LaFeCN (P4/nmm, No. 129), at 20 GPa by DFT (r2SCAN) => unit-cell edge length a 3.530 Å, c-axis lattice parameter 7.180 Å, D_calc 8.194 g/cm3, mean nearest-neighbour distance 1.842 Å, shortest Fe nearest-neighbour distance 2.007 Å, distance from Fe to its farthest first-shell neighbor 2.007 Å
Tl2CuAuI6 (I4/mmm) by MS2 (remark: doubtful: it includes the strain energy of another functional's geometry) => ΔHf -0.32 eV/atom
Cd8Mg2SeSTe8 (P1, No. 1), at 3 GPa by DFT (r2SCAN) => hole effective mass (harmonic mean over directions) 0.282 m₀
GaCu2Ag (P4/mmm, No. 123), on the lattice of AuCu2Ag by DFT (PBEsol) => bulk modulus B0 107 GPa
In5AlP3Sb3 (P3m1, No. 156) by DFT (PBEsol) => lowest zone-center optical phonon frequency (negative if imaginary) 21.54 1/cm
Re2S2SeTe (Pm) by r2SCAN+rVV10 => D_calc 8.662 g/cm3, mean nearest-neighbour distance 2.449 Å, unit-cell edge length a 5.976 Å, b 3.158 Å, c-axis lattice parameter 6.760 Å, ∠(a, c) of the conventional cell 104.9 degrees
Li3PdGa3Sn2 (P-62m, No. 189) by PET-MAD-S 1.6 (machine-learned potential) => V/N 17.9 Å³ per atom
Pd6AuCu2Sn3 (Pmmm, No. 47), -2.25% biaxial strain in the (010) plane by DFT-LDA => near-Fermi-level density of states (DOS, window half-width ≈ 0.4 eV) 0.456 states/eV per atom
Pb2Ti4O9F2 (C2/m), +2% biaxial strain in the (010) plane by PBE0 => theoretical bandgap 4.51 eV [measured: unstrained Pb2Ti4O9F2 (C2/m): optical gap = 3.0 eV (at an unstated temperature, by diffuse reflectance spectroscopy)]
SiCl3 (R-3) by HLE17 => theoretical bandgap 5.93 eV
Sc3Co2Al4 (P-6, No. 174), spins ferromagnetic by DFT (r2SCAN) => unit-cell edge length a 7.265 Å, c-axis lattice parameter 3.239 Å, D_calc 4.045 g/cm3, mean nearest-neighbour distance 2.549 Å
Ga2In2As3Sb (P3m1, No. 156) by hybrid DFT (HSE06) => elastic-constant Debye temperature TD 272.0 K